Computed values

Ag25Bi3O18 [P-3] by r2SCAN+rVV10 -> formation energy -0.37 eV/atom
CuSc2Se4 [Fd-3m] by r2SCAN+rVV10 -> formation energy -1.41 eV/atom
ZnNiSi2O6 [C2/c] by r2SCAN -> formation energy -2.37 eV/atom
Ho2Ir2Si [C2/c] by r2SCAN -> formation energy -1.08 eV/atom
Mg2TiIn4 [Cmmm] by r2SCAN -> formation energy -0.13 eV/atom
Sc3SiC [P4/mbm] by r2SCAN -> formation energy -0.78 eV/atom
β-HfMo2O8 [C2/c] by r2SCAN -> formation energy -2.55 eV/atom
V5Ge [Cmmm] by r2SCAN -> formation energy -0.22 eV/atom
Cu3Zr3Te8 [R-3m] by r2SCAN -> formation energy -0.64 eV/atom
Mg3Ag6In [P21/m] by r2SCAN -> formation energy -0.14 eV/atom
TlGaSe3 [P21/c] by r2SCAN+rVV10 -> formation energy -0.49 eV/atom
La3In5O12 [Pm] by r2SCANh -> formation energy -2.54 eV/atom
LaCu3Al2 [Cmmm] by r2SCAN -> formation energy -0.40 eV/atom
Bi2Mg4O9 [P-3c1] by r2SCAN -> formation energy -2.04 eV/atom
RbLuO2 [R-3m] by HSE06 -> formation energy -2.74 eV/atom
Ce3VO6 [R-3] by r2SCAN -> formation energy -3.40 eV/atom
Li2BaGeTe4 [I-42m] by HSE06 -> formation energy -1.01 eV/atom
GaSn2Bi [I-42d] by LDA -> formation energy 0.08 eV/atom
chalcopyrite GaSb0.5As0.5 by HSEsol -> formation energy -0.32 eV/atom
Th3Hg2C [Pmmn] by r2SCAN -> formation energy -0.39 eV/atom
ZrSBr [Pmmn] by rev-vdW-DF2 -> formation energy -1.62 eV/atom
K2NiP2 [Cmcm] by r2SCAN -> formation energy -0.58 eV/atom
Li2CaBr4 [C2/m] by r2SCAN -> formation energy -1.97 eV/atom
LiNiAsO4 [Imma] by r2SCAN+U -> formation energy -1.70 eV/atom
In6Si2O7 [P-3] by r2SCAN -> formation energy -1.74 eV/atom
Fe-langasite Sr3Fe3TaSi2O14 by r2SCAN+U -> formation energy -2.83 eV/atom
MoZn6 [C2/m] by r2SCAN -> formation energy 0.09 eV/atom
Mo3Si [P42/nbc] by r2SCAN -> formation energy -0.21 eV/atom; vs experiment: Mo3Si (Pm-3n): formation enthalpy -125 kJ/mol (give or take 0.016, at 298 K, by combustion calorimetry)
Cu2MnAlSe4 [I-4] by HSE06 -> formation energy -0.68 eV/atom
CrMn4Co10Ga5 [R-3m] by r2SCAN -> formation energy -0.19 eV/atom
Nb2Se2S [P21/m] by r2SCAN -> formation energy -1.09 eV/atom
BiTa3O9 [P21/m] by r2SCAN+rVV10 -> formation energy -2.82 eV/atom